formula  symmetry  experiment  theory  cell volume per atom [Å3/atom]
CsRbSnClI5  Imm2  -  DFT-r2SCAN  43.6
zinc-blende GaP  F-43m  volume 20.24 Å³/atom (diffraction)  DFT-PBEsol  20.2
cubic perovskite KZnF3  Pm-3m  volume 13.29 Å³/atom (diffraction)  DFT-PBE  14.1
1T-SnSe2  #164  volume 25.64 Å³/atom (diffraction)  r2SCAN+D3(BJ)  26.2
PdPBr  P212121  -  PET-OMAD-S (machine-learned potential)  20.1
Hg2STe  #156  -  MACE-MPA-0 (machine-learned potential)  32.2
GaAl5P6  #25  -  DFT-PBE  20.9
Cs5RbCl6  #164  -  MACE-MPA-0 (machine-learned potential)  42.6
Si  #63  Si (Fd-3m): volume 20.02 Å³/atom (300 K, diffraction)  DFT-PBE  20.5
tetragonal BaTiO3  P4mm  volume 12.86 Å³/atom (diffraction)  SevenNet-0+D3(BJ) (machine-learned potential)  13.1
InGa2Al3As4P2  #1  -  PET-OMAD-S (machine-learned potential)  22.8
NaLi4ReO6  #5  -  SevenNet-0 (machine-learned potential)  9.8